First-principles data

crystal & space group & case & method & remark & result & lab value \\
\hline
Sn6GeSi5 & Pm & Al substituting for Si (site 3 of 5), 1 in 10 & HISS & - & D(E) averaged from about 0.4 eV below to about 0.4 eV above EF 0.142 states/eV per atom & - \\
FePt2Ni2 & R3m & (11-20) surface, 9.3 Å film & optB88-vdW & - & D(E) averaged from about 0.2 eV below to about 0.2 eV above EF 1.333 states/eV per atom; spin polarization around the Fermi energy -64.28 %; largest on-site spin moment 3.117 μ_B & - \\
ZrOsAs & P-62m & (10-10) surface, 22.7 Å film & r2SCAN & - & D(E) averaged from about 0.2 eV below to about 0.2 eV above EF 0.497 states/eV per atom & - \\
Ca3Zn & Pnma & (100) surface, 3.9 Å film & N12 & - & workfunction 2.22 eV & - \\
RuSi₄P₄ & P1, triclinic & silicon-site aluminum (site 2 of 4), site fraction 1/16 & MS-PBEl & doubtful: it includes the strain energy of another functional's geometry & energy of substitution 0.76 eV & - \\
scheelite-type scandium orthovanadate (001) surface & - & d_slab = 13.2 Å & HISS & - & theoretical VBM–CBM gap 4.84 eV & bulk ScVO4 (I41/amd): optical gap 3.49 eV (77 K, lowest band of the luminescence excitation spectrum) \\
ScHfIrCu & F4̄3m, cubic & - & r2SCAN & - & D(E) averaged from about 0.4 eV below to about 0.4 eV above EF 0.609 states/eV per atom & - \\
SrPt₃Si₂ & P6/mmm, hexagonal & silicon-site indium, site fraction 1/12 & HSE06 & - & energy of substitution 0.26 eV & - \\
SrPdAg₄ & P6̄m2, hexagonal & neutral oxygen interstitial defect, 36-atom supercell, elemental reference states & SOGGA & doubtful: it includes the strain energy of another functional's geometry & formation energy E_f -1.91 eV & - \\
Ta₂Ti₃C₅ & R3̄m, rhombohedral & carbon-site nitrogen (next to 6 Ti), site fraction 1/20 & r2SCAN & - & D(E) averaged from about 0.4 eV below to about 0.4 eV above EF 0.259 states/eV per atom & - \\
Ga₇As₃Sb₄ & Cm, monoclinic & neutral vacant arsenic site (site 2 of 3), 42-atom supercell, elemental reference states & optPBE-vdW & doubtful: it includes the strain energy of another functional's geometry & formation energy E_f 1.82 eV & - \\
Ga₃Al₅As₈ & Cm, monoclinic & neutral vacant aluminum site (site 2 of 4), 32-atom supercell, elemental reference states & MACE-MPA-0 (machine-learned potential) & - & formation energy E_f 3.11 eV & - \\
Y₈CoIn₃ & P6₃mc, hexagonal & - & r2SCAN & - & a 10.35 Å; unit-cell edge length c 7.090 Å & a = 10.368, c = 7.007 Å (X-ray powder diffraction) \\
MgLa₂YO & P4/mmm, tetragonal & neutral vacant magnesium site, 40-site supercell & HSE06 & - & D(E) averaged from about 0.4 eV below to about 0.4 eV above EF 0.714 states/eV per atom & - \\
Na₄In₃RhSe₈ & R3̄m, rhombohedral & - & PBEsol & doubtful & average electronic part of the relative permittivity 8.636; long-wavelength index of refraction (isotropic average) 2.939 & - \\
L12 PdCu3 & Pm-3m & Nb substituting for Cu, 1 in 24 & r2SCAN+D3(BJ)-ATM & - & D(E) averaged from about 0.4 eV below to about 0.4 eV above EF 0.304 states/eV per atom & - \\